Calculated properties

Compound	Space group	System	measured	Functional	Average volume per atom [Å³/atom]
orthorhombic GeO2	C2221, #20	-	GeO2 (P42/mnm): volume 9.21 Å³/atom (diffraction)	PBE	17.0
hexagonal Cr5AgGa3	P63/mcm, #193	-	-	PBE	14.3
monoclinic Co2GeSi	P21, #4	-	-	MACE-MPA-0+D3(BJ) (machine-learned potential)	11.2
orthorhombic In3P2As	Pmm2, #25	+1% (001) biaxial strain	-	PET-OMat-S+D3(BJ) (machine-learned potential)	26.8
tetragonal In2PAs	P-4m2, #115	-	-	PBEsol	26.7
ScTi3N4	Pm-3m	-	-	PET-OMAD-S (machine-learned potential)	9.7
trigonal Ti3Nb3Al2C4	P-3m1, #164	+2% (0001) biaxial strain	-	PBEsol	13.2
Co7Cu	C2/m	+1% uniaxial strain along [001]	-	PBEsol	10.6
Mg6CdZnS8	Cmmm	-	-	LDA	17.0
tetragonal Sr2HfSnO6	I4/m, #87	+2% [110] uniaxial strain	-	LDA	13.1
β-FeB	-	+0.75% [010] uniaxial strain	unstrained FeB (Pnma): volume 8.23 Å³/atom (300 K, diffraction)	PBE	8.0
orthorhombic Ba4Sc2Co2O9	Fmmm, #69	-	-	PBE+U	16.4
monoclinic H2CdGeO4	Pm, #6	+1% (001) biaxial strain	-	MACE-MPA-0 (machine-learned potential)	9.6
trigonal CdGeCO	P3m1, #156	-	-	MACE-MPA-0 (machine-learned potential)	15.2
MgZnO2	Pmc21	+0.8% uniaxial strain along [100]	-	rigid-ion Morse (force field)	11.9
tetragonal CoNi2Cu2	I4/mmm, #139	-	-	PET-OMat-S (machine-learned potential)	11.2
tetragonal Ba2TiRuO6	P4/mmm, #123	-	-	SevenNet-l3i5 (machine-learned potential)	13.2
rhombohedral Dy2Fe12Al5	R3m, #160	-	-	PBE	13.9
trigonal Te	P3121	-	volume 33.94 Å³/atom (diffraction)	PBE+D3(BJ)	32.1
HfO2	P42/nmc	+3% uniaxial strain along [100]	unstrained HfO2 (P21/c): volume 11.53 Å³/atom (diffraction)	LDA	10.6
AgInAu2Sn	P3m1	-1.2% biaxial strain in the (10-10) plane	-	PBE	22.5
211 MAX phase Zr2AlC	-	P = 3 GPa	-	MACE-MPA-0 (machine-learned potential)	16.9
monoclinic Ti7IrSi8	Pm, #6	+0.5% (001) biaxial strain	-	PBEsol	14.4
monoclinic BaBiO3	C2/m, #12	-	volume 16.42 Å³/atom (diffraction)	MACE-MPA-0 (machine-learned potential)	17.2